{"formula": "ThPbK2S4", "sg": "P2/m", "xc": "r2SCAN+rVV10", "electron effective mass m* [m0]": 1.00}
{"formula": "VO9H4P2", "sg": "P4/ncc", "xc": "r2SCAN+U", "mean atomic volume [Å³ per atom]": 9.9, "measured": "volume 9.98 Å³/atom (diffraction)"}